When Mo2WS9 (space group P-3m1) is calculated with r²SCAN, the volume per atom is 25.4 Å³ per atom.

When WSSe (space group P-6m2) is calculated with PBE+D3(BJ), the volume per atom is 18.6 Å³ per atom.

We ran PET-MAD-S 1.6 (machine-learned potential) on Hf3ZrSe8 (space group P-4m2) (at 12 GPa) and found that its volume per atom is 21.6 Å³ per atom.

We ran PBE on InAl3Sb4 (space group Amm2, no. 38) (+2% uniaxial strain parallel to [001]) and found that its volume per atom is 31.9 Å³ per atom.

We ran MEAM (force field) on CsCl-type FeAl (under biaxial strain of +1% in the (001) plane) and found that its volume per atom is 12.5 Å³ per atom. In the lab, unstrained FeAl (Pm-3m) shows a volume of 12.32 Å³/atom (diffraction).

We ran PET-MAD-S 1.6 (machine-learned potential) on PbSiGe2 (space group P-4m2) (+1% uniaxial strain along [110]) and found that its volume per atom is 26.3 Å³ per atom.

We ran r²SCAN on SnGe6Si (space group P3m1, no. 156) and found that its volume per atom is 23.9 Å³ per atom.

We ran PBE+D3(BJ) on CsCl-type CsBr (space group Pm-3m, no. 221) and found that its volume per atom is 39.9 Å³ per atom.